Simulation summary

Task: estimate the LDA result for 1T-TiS2 ([11-20]–[1-100] shear strain: +3.38%) (remark: without LO-TO splitting).
Answer: highest Γ-point phonon frequency 388 cm⁻¹

Task: estimate the r2SCAN result for tetragonal AgBiOTe in P4/nmm, No. 129 ([001]–[110] shear strain: +0.75%).
Answer: E(ε) − E(0) 0.076 meV atom⁻¹ and τ 0.177 GPa

Q: What does LDA give for ZrSeTe in C2/m (+1.6% uniaxial strain along [100])?
A: The DOS near E_F (about ±0.2 eV) is 0.172 states/eV per atom.

Q: What does SOGGA give for 27R-SiC in R3m, No. 160 (uniaxial strain ε = +1.5% along [1-100])?
A: The atomic volume is 10.4 Å3/atom.
Experiment gives unstrained SiC (27-layer polytype, R3m) a volume of 10.34 Å³/atom (diffraction).